| compound | symmetry | case | functional | result | observed |
|---|---|---|---|---|---|
| Sn-adjacent fourfold vacancy in the HfO2 lattice at a Δμ(O) of −3 eV | - | - | VASP (HSE06 single points, Freysoldt) | first-electron thermal trap depth below the CBM 2.55 eV; first-electron lattice relaxation energy E_rel 1.80 eV; optical trap energy of the first electron 4.35 eV | - |
| orthorhombic AlVO4 (aluminum vanadate) | No. 63 | - | DFT (r2SCAN) | theoretical smallest direct band-gap energy Eg,dir 3.54 eV | - |
| ZnTe:Li ([Li] = 10^15 cm⁻³, growth temperature 930 °C, anion share 1) | - | - | Our DFT code (r2SCAN) | log10 of the hole concentration in cm⁻³ 19.34; log10 of the compensating charge density in e/cm³ 14.18; supersaturation expressed as a chemical potential difference -1.60 eV | - |
| Cs2KYCl6:Cr³⁺ at 1 GPa | - | - | Our DFT code and PySCF (cRPA) | E(²E) 1.265 eV; ⁴A_2 → ⁴T_2 absorption energy 1.142 eV; Stokes shift energy of the ⁴T_2 level 0.205 eV; Eem 0.9372 eV | - |
| monoclinic Br6MgSr2 | No. 14 | - | DFT (r2SCAN) | V/N 30.3 Å3/atom | - |
| tetragonal MgO2Zn | No. 141 | - | DFT (r2SCAN) | V/N 9.5 Å3/atom | - |
| 10 µm of 3C-GaN, doped to 2e15 cm⁻³ | - | - | DFT (PBEsol) | ΔEf relative to the binaries 6.5 meV atom⁻¹ | - |
| LaAlGe | I41md | - | DFT (r2SCAN) | V/N 23.5 Å3/atom | volume 23.23 Å³/atom (diffraction) |
| CaNiF6 | R-3 | - | DFT (r2SCAN) | V/N 12.8 Å3/atom | - |
| orthorhombic TlMgCl3 (thallium magnesium chloride) | No. 63 | non-spin-polarized | r2SCAN+rVV10 | V/N 24.0 Å3/atom | - |
| tetragonal CeCo2GeSi | No. 107 | - | DFT (r2SCAN) | ρ_calc 7.51 g/cm3; energy above the convex hull of competing phases 1 meV atom⁻¹; atomization energy per atom 5.01 eV atom⁻¹; total DOS at the Fermi energy 0.87 per eV per atom | - |
| HO–Si–Si(O)–F surface dimer under +0.5% strain | - | - | r2SCAN ΔSCF with a full core hole | O(1s) core-electron binding energy shift -0.16 eV; Si 2p binding energy shift of the right atom 1.39 eV | - |